Simulation summary

AgCdSbS4 in #5, ordered variant in C2 by r²SCAN50 (remark: doubtful: it includes the strain energy of another functional's geometry) => energy relative to the I-4 order 251.5 meV/atom
Ba2CrNbO6 in #225, +1.6% [111] uniaxial strain by DFT (PBEsol) (remark: not the ground state) => mean electron mass 0.56 electron masses
FeCu3C6N6 in P-31m, -1% biaxial strain in the (11-20) plane by PET-OMat-S (machine-learned potential) => volume 17.4 Å³ per atom
MgCd6S7 in #160, (0001) in-plane biaxial strain of +1.5% by HSE06 hybrid DFT => calculated band gap 2.30 eV
C18H16Cl2N4Pd in #2, external pressure of 1.5 GPa by EV93 (remark: doubtful) => hole mass (harmonic mean over directions) 7.067 m_e
Fr2TeCl6 in Fm-3m, +0.8% biaxial strain in the (110) plane by DFT (PBEsol) => median energy of the optical transitions 6.485 eV, energy relative to the unstrained cell 0.142 meV/atom, mean in-plane stress, positive in tension 0.162 GPa
Ti4CoGa3 in #123 by HSE06 hybrid DFT => energy of formation -0.40 eV per atom
ordered Hf0.5Ti1.5CN in #166 by HSE06 hybrid DFT => density of states within about 0.2 eV of the Fermi level 0.252 states/eV per atom
manganese(II) telluride (MnTe) in #194 by HSE06 hybrid DFT (remark: not the ground state) => calculated band gap 0.00 eV [observed: band gap = 1.3 eV (roughly, an indirect gap, at liquid-helium temperature, on a bulk sample)]
sulphur (S) in #15 by r²SCAN+D3(BJ) => mean electron mass 0.79 electron masses
InAl5P2As4 in #156, (0001) in-plane biaxial strain of -1.5% by DFT (PBEsol) => hole mass (harmonic mean over directions) 0.264 m_e, median energy of the optical transitions 4.308 eV, energy relative to the unstrained cell 5.244 meV/atom, mean in-plane stress, positive in tension -2.475 GPa
CeAuOS in Cmme, +5.4% shear strain between [010] and [001] by DFT (PBEsol) => net moment 0.21 μB per atom